Computed values

Crystal  Space group  System  measured  Method  Remark  Highest phonon wavenumber at q = 0 (without LO–TO splitting) [cm⁻¹]
GaBP2  P3m1  -  -  PBEsol  without LO-TO splitting  708
hexagonal N$_{2}$VW  P$\bar{6}$m2, no. 187  -  -  PET-OMAD-S (machine-learned potential)  without LO-TO splitting  595
tetragonal O$_{8}$Rb$_{3}$V  I$\bar{4}$2m, no. 121  -  -  PET-OMAD-S (machine-learned potential)  without LO-TO splitting  936
Ga2AlP3  I-4m2  -  -  PBEsol  without LO-TO splitting  445
rhombohedral AsBGaSb  R3m, no. 160  ε$_{biax}$ = +0.8% in the (0001) plane  -  PBEsol  without LO-TO splitting  606
trigonal Bi$_{2}$CaPb$_{2}$  P$\bar{3}$m1, no. 164  -  -  PBEsol  without LO-TO splitting  118
cubic AlMoTaW  F$\bar{4}$3m, no. 216  -  -  EAM (force field)  without LO-TO splitting  282
hexagonal GeSnSr  P$\bar{6}$m2, no. 187  -  -  PBE  without LO-TO splitting  162
hcp La  -  -  -  PET-OMat-S (machine-learned potential)  without LO-TO splitting  40
Cu3Au-type Ir$_{3}$Zr  -  -  -  PBEsol  without LO-TO splitting  212
rock-salt TiN  Fm-3m  -1.2% uniaxial strain along [110]  -  MEAM (force field)  without LO-TO splitting  558
cristobalite-type BPO4  I-4  -  -  PBE  without LO-TO splitting  1072
rock salt CsF  Fm$\bar{3}$m, no. 225  -  CsF (Fm-3m): highest zone-centre phonon 127 cm⁻¹ (film, far-infrared transmission)  LDA  without LO-TO splitting  139
tetragonal GePdSi  P4/nmm, no. 129  -  -  MACE-MPA-0 (machine-learned potential)  without LO-TO splitting  359
villiaumite (FNa)  -  ε$_{biax}$ = +1% in the (001) plane  unstrained FNa (Fm-3m): highest zone-centre phonon 250.5 cm⁻¹  PBEsol  without LO-TO splitting  253
tetragonal CaO$_{2}$Zn  I4$_{1}$/amd, no. 141  -  -  PBEsol  without LO-TO splitting  511
TiAg2Al  P4mm  -  -  r2SCAN  without LO-TO splitting  308
cubic O$_{3}$Re  Pm$\bar{3}$m, no. 221  -1.5% [110] uniaxial strain  -  PBEsol  without LO-TO splitting  740
tetragonal Ga$_{2}$InSb$_{3}$  I$\bar{4}$m2, no. 119  -  -  PBE  without LO-TO splitting  203
Ti  P6/mmm  at 8 GPa  -  PBEsol  without LO-TO splitting  238
cubic RhV$_{3}$  Pm$\bar{3}$n, no. 223  -  -  PBEsol  without LO-TO splitting  328
antifluorite Li2S  Fm-3m  +3% shear strain between [110] and [001]  unstrained Li2S (Fm-3m): highest zone-centre phonon 373 cm⁻¹ (powder, Raman spectroscopy)  PET-OMAD-S (machine-learned potential)  without LO-TO splitting  385
B2 YZn  -  uniaxial [001] strain of +3%, laterally clamped  -  MACE-MPA-0 (machine-learned potential)  without LO-TO splitting  125
zinc-blende CdTe  F-43m  at 3 GPa  CdTe (F-43m) at ambient pressure: highest zone-centre phonon 141 cm⁻¹ (Raman scattering)  PBE  without LO-TO splitting  149